Simulation summary

| formula | symmetry | case | theory | result | experimental value |
|---|---|---|---|---|---|
| Cl7Cu2Rb3 | Ccce | - | DFT-HSE06 | highest magnetic moment on any atom 0.64 μ_B; saturation magnetic polarisation Js 0.00 T | - |
| KO3 | I4/mcm | - | DFT-r2SCAN | V/N 16.4 Å3/atom | volume = 16.64 Å³/atom (253 K, diffraction) |
| NiPtTa | Pbcm | - | DFT-r2SCAN | net magnetic moment μ 0.00 Bohr magnetons per atom | - |
| AcClPo | Pnma | - | r2SCAN+rVV10 | formation energy -2.26 eV per atom | - |
| As2Fe3O11Tl3 | C2 | - | DFT-r2SCAN | V/N 16.5 Å3/atom | - |
| LuO4Ta | P21 | - | DFT-r2SCAN | crystal density 10.00 g/cm3; signed distance to the hull of all other phases (positive above) 63 meV per atom; atomisation energy per atom 7.36 eV per atom | LuO4Ta (phase not stated): density = 9.75 g/cm³ |
| CaLiP7 | P213 | - | r2SCANh | theoretical band gap 3.33 eV | - |
| Li3O4Sb | C2/m | - | DFT-r2SCAN | net magnetic moment μ 0.00 Bohr magnetons per atom | - |
| BHMg2N2 | Imm2 | - | DFT-HSE06 | theoretical minimum direct band gap 5.35 eV | - |
| LiOH·2H2O | P1 | ion: Li, by: vacancy, directions: 1 | a learned potential (on structures that it relaxed and DFT didn't) | lithium vacancy migration energy Em (machine-learning interatomic potential) 0.27 eV | - |
| LiSr4B3N6 | Im-3m | - | G₀W₀@r2SCAN, before the exciton | theoretical G0W0 band gap without excitonic effects 3.95 eV | - |
| Cs2AgScBr6 | Fm-3m | - | r2SCAN+rVV10 | formation energy -1.75 eV per atom | - |
| B2MnO8Si2 | P-3 | - | r2SCAN+U | highest magnetic moment on any atom 4.38 μ_B; saturation magnetic polarisation Js 0.00 T; energy gain of the FM state over the most stable alternative spin configuration 0.0 meV per magnetic atom | - |
| AgF6Sb | R-3 | - | r2SCAN+rVV10 | formation energy -2.24 eV per atom | - |
| V7O3 | C2/m | no spin | DFT-r2SCAN | shear modulus 100 GPa; Young's modulus 264 GPa | - |
| Mn4Mo3O13 | P-43m | - | r2SCAN+U | crystal density 1.88 g/cm3 | - |
| Rh2SiV | I4/mmm | - | DFT-r2SCAN | crystal density 9.00 g/cm3; atomisation energy per atom 5.73 eV per atom | - |
| HgVF6 | P-1 | - | r2SCAN+U | V/N 14.0 Å3/atom | - |
| CdCs2O2 | Pbcn | - | r2SCAN+rVV10 | compression modulus 41 GPa | - |
| Se | Pm-3m | - | DFT-PBE | formation energy 0.18 eV per atom | Se (amorphous, vitreous): formation enthalpy = 5 kJ/mol (298 K) |
| CsScI3 | P63/mmc | - | DFT-HSE06 | theoretical minimum direct band gap 0.93 eV | - |
| Ti5AuN2 | Cmmm | - | DFT-r2SCAN | crystal density 7.20 g/cm3; signed distance to the hull of all other phases (positive above) 9 meV per atom; atomisation energy per atom 5.80 eV per atom; DOS(EF) 0.55 per eV per atom | - |
| hexagonal NW | P-6m2 | - | DFT-r2SCAN | crystal density 16.13 g/cm3; atomisation energy per atom 6.53 eV per atom; DOS(EF) 0.49 per eV per atom | density = 15940 kg/m³, or 15.94 g/cm³ (hexagonal) |
| Ba3O7Ti2 | Fmm2 | - | DFT-HSE06 | theoretical band gap 3.87 eV | - |
| Ba2GeMn4P3 | P4/mmm | - | DFT-r2SCAN | formation energy -0.88 eV per atom | - |
| AgEuP | P63/mmc | - | DFT-r2SCAN | crystal density 7.28 g/cm3; signed distance to the hull of all other phases (positive above) -6 meV per atom; atomisation energy per atom 3.71 eV per atom; DOS(EF) 0.13 per eV per atom | - |
| N4P2Sr | P6322 | - | DFT-r2SCAN | net magnetic moment μ 0.00 Bohr magnetons per atom | - |
| LiLaMn2O6 | Pmc21 | - | DFT-r2SCAN | theoretical minimum direct band gap 1.38 eV | - |
| AgAlC6Rb2 | Pmm2 | - | a fit to the RPA's screening (on r2SCAN's bands) | screening parameter μ 1.21 Å⁻¹ | - |
| C4N4O2S2 | Pnnm | - | r2SCAN+D4 | formation energy 0.03 eV per atom | - |
| Co5Be2P | I4/mmm | - | DFT-r2SCAN | net magnetic moment μ 0.73 Bohr magnetons per atom | - |
| EuNaS2 | R-3m | - | DFT-PBEsol | ΔE(f → empty bands) in the Hubbard-I limit 7.6 eV | - |